DFT results

Task: estimate the PET-OMAD-S (machine-learned potential) result for Al₄As₃B₂P₃ [P3m1].
Answer: lowest q = 0 optical phonon frequency ν_opt (minus sign if imaginary) 43.86 cm^-1

Q: What does DFT-PBEsol give for the Ta-Cr-Mn-Co compound Ta₂CrMn₂Co [C2/m]?
A: The lowest q = 0 optical phonon frequency ν_opt (minus sign if imaginary) is 118.2 cm^-1.

Q: What does DFT-HSE06 give for the Ba-Pd-Ag-Ga compound BaPdAgGa [R3m]?
A: The lowest q = 0 optical phonon frequency ν_opt (minus sign if imaginary) is 52.66 cm^-1.

Q: What does DFT-HSE06 give for WCuAl [P3112]?
A: The lowest q = 0 optical phonon frequency ν_opt (minus sign if imaginary) is 41.61 cm^-1.

Q: What does PET-OMat-S (machine-learned potential) give for the Ti-W compound TiW₄ [R-3m]?
A: The lowest q = 0 optical phonon frequency ν_opt (minus sign if imaginary) is 152.3 cm^-1.

Task: estimate the DFT-PBEsol result for Al₂As₂BiGa [I-4m2].
Answer: lowest q = 0 optical phonon frequency ν_opt (minus sign if imaginary) 47.54 cm^-1

Task: estimate the DFT-PBEsol result for CdBe2S2Se [Imm2] (+0.8% uniaxial strain along [100]).
Answer: lowest q = 0 optical phonon frequency ν_opt (minus sign if imaginary) 83.14 cm^-1, average high-frequency dielectric constant 6.219 and n_avg (long-wavelength limit, mean over directions) 2.494

Q: What does DFT-r2SCAN give for the yttrium gallium selenide Y₃GaSe₂ [Immm]?
A: The lowest q = 0 optical phonon frequency ν_opt (minus sign if imaginary) is 95.96 cm^-1.

Task: estimate the DFT-PBEsol result for the Co-Ni-Ga compound Co₂NiGa [F-43m].
Answer: lowest q = 0 optical phonon frequency ν_opt (minus sign if imaginary) 177.5 cm^-1

Q: What does PET-OMat-S (machine-learned potential) give for the Ta-Nb-Rh-Al compound TaNbRh₄Al₆ [I4/mmm]?
A: The lowest q = 0 optical phonon frequency ν_opt (minus sign if imaginary) is 102.5 cm^-1.

Q: What does DFT-PBEsol give for Ga2Al2AsSb3 [Cm]?
A: The lowest q = 0 optical phonon frequency ν_opt (minus sign if imaginary) is 45.48 cm^-1.

Task: estimate the DFT-PBEsol result for In5PAs4 [R3m].
Answer: lowest q = 0 optical phonon frequency ν_opt (minus sign if imaginary) 31.19 cm^-1, orientation-averaged phonon thermal conductivity at room temperature 20.09 W m-1 K-1, lattice thermal conductivity perpendicular to the c axis at room temperature 21.02 W m-1 K-1 and directionally averaged lattice thermal conductivity at room temperature without isotope scattering 20.12 W m-1 K-1
In the lab, InAs0.8P0.2 (alloy, F-43m) shows a thermal conductivity of 15 W/(m K) (polycrystal, 300 K, melt-grown).

Task: estimate the SevenNet-l3i5 (machine-learned potential) result for the Nb-V-Fe compound Nb₂V₃Fe [R-3m] (+1.5% (0001) biaxial strain).
Answer: lowest q = 0 optical phonon frequency ν_opt (minus sign if imaginary) 97.79 cm^-1

Q: What does DFT-PBEsol give for In6WO12 [R-3]?
A: The lowest q = 0 optical phonon frequency ν_opt (minus sign if imaginary) is 87.79 cm^-1.

Task: estimate the rVV10 result for BrH phase III (pressure: 1.5 GPa).
Answer: lowest q = 0 optical phonon frequency ν_opt (minus sign if imaginary) 59.16 cm^-1

Task: estimate the DFT-r2SCAN result for Tl2LiYI6 [Fm-3m].
Answer: lowest q = 0 optical phonon frequency ν_opt (minus sign if imaginary) -38.66 cm^-1

Q: What does DFT-PBEsol give for the Ti-Mo-Al compound Ti₂MoAl [P4₂/mmc]?
A: The lowest q = 0 optical phonon frequency ν_opt (minus sign if imaginary) is 104.1 cm^-1.

Task: estimate the DFT-r2SCAN result for the Sr-Ni-Ag-Ga compound SrNiAgGa [R3m] (with the lattice vectors of SrNiCuGa).
Answer: lowest q = 0 optical phonon frequency ν_opt (minus sign if imaginary) 94.11 cm^-1

Q: What does MACE-MPA-0 (machine-learned potential) give for the scandium indium yttrium nitride ScIn₂YN₄ [R3m]?
A: The lowest q = 0 optical phonon frequency ν_opt (minus sign if imaginary) is 81.21 cm^-1.

Q: What does DFT-PBEsol give for the magnesium vanadium oxide Mg₄VO₅ [I4/m] (remark: not the ground state)?
A: The lowest q = 0 optical phonon frequency ν_opt (minus sign if imaginary) is 251.3 cm^-1.

Task: estimate the DFT-HSE06 result for Br₂Cl₄K₂Mn [I4/mmm] (-1.2% (001) biaxial strain).
Answer: lowest q = 0 optical phonon frequency ν_opt (minus sign if imaginary) -32.91 cm^-1

Q: What does DFT-PBEsol give for perovskite KMgF3 [Pm-3m] (+2.25% shear strain between [001] and [110])?
A: The lowest q = 0 optical phonon frequency ν_opt (minus sign if imaginary) is 139.2 cm^-1, the orientation-averaged phonon thermal conductivity at room temperature is 6.050 W m-1 K-1 and the directionally averaged lattice thermal conductivity at room temperature without isotope scattering is 6.099 W m-1 K-1.
In experiments on unstrained KMgF3 (Pm-3m), the thermal conductivity is 10 W/(m K) (295 K).

Task: estimate the DFT-r2SCAN result for the Ni-Pb compound Ni₅Pb [R32] (with the lattice vectors of Pd₅Pb) (remark: doubtful).
Answer: lowest q = 0 optical phonon frequency ν_opt (minus sign if imaginary) -78.64 cm^-1

Task: estimate the DFT-r2SCAN result for PRhSe [P2₁3].
Answer: lowest q = 0 optical phonon frequency ν_opt (minus sign if imaginary) 146.2 cm^-1, orientation-averaged phonon thermal conductivity at room temperature 33.54 W m-1 K-1 and directionally averaged lattice thermal conductivity at room temperature without isotope scattering 35.03 W m-1 K-1

Q: What does DFT-r2SCAN give for the cadmium zinc telluride Cd₂Zn₃Te₅ [R3m]?
A: The lowest q = 0 optical phonon frequency ν_opt (minus sign if imaginary) is 23.41 cm^-1, the orientation-averaged phonon thermal conductivity at room temperature is 4.473 W m-1 K-1, the lattice thermal conductivity perpendicular to the c axis at room temperature is 4.985 W m-1 K-1 and the directionally averaged lattice thermal conductivity at room temperature without isotope scattering is 4.579 W m-1 K-1.

Task: estimate the DFT-PBEsol result for Al₄C₂SSe [I-4] (+5.4% shear deformation between [100] and [001]).
Answer: lowest q = 0 optical phonon frequency ν_opt (minus sign if imaginary) 156.8 cm^-1

Task: estimate the DFT-r2SCAN result for ScGaAlN3 [I4mm] (at 10 GPa).
Answer: lowest q = 0 optical phonon frequency ν_opt (minus sign if imaginary) 164.6 cm^-1, orientation-averaged phonon thermal conductivity at room temperature 9.650 W m-1 K-1, lattice thermal conductivity perpendicular to the c axis at room temperature 10.90 W m-1 K-1, lattice thermal conductivity parallel to c (300 K) 7.146 W m-1 K-1 and directionally averaged lattice thermal conductivity at room temperature without isotope scattering 9.673 W m-1 K-1

Task: estimate the DFT-PBEsol result for O₂Si [P2₁/c].
Answer: lowest q = 0 optical phonon frequency ν_opt (minus sign if imaginary) 17.92 cm^-1

Task: estimate the DFT-HSE06 result for the barium iridium nickel oxide Ba₂IrNiO₆ [Fm-3m].
Answer: lowest q = 0 optical phonon frequency ν_opt (minus sign if imaginary) 121.0 cm^-1

Task: estimate the DFT-PBEsol result for Li2Ga [Cmcm].
Answer: lowest q = 0 optical phonon frequency ν_opt (minus sign if imaginary) 70.20 cm^-1

Q: What does r2SCAN+D3(BJ) give for KLiNaTe₄V [I-4]?
A: The lowest q = 0 optical phonon frequency ν_opt (minus sign if imaginary) is 34.16 cm^-1.

Q: What does DFT-PBEsol give for the potassium zinc fluoride K₃Zn₂F₇ [I4/mmm]?
A: The lowest q = 0 optical phonon frequency ν_opt (minus sign if imaginary) is 62.70 cm^-1, the average high-frequency dielectric constant is 2.297, the n_avg (long-wavelength limit, mean over directions) is 1.516 and the Δn (n_e − n_o) is -0.010.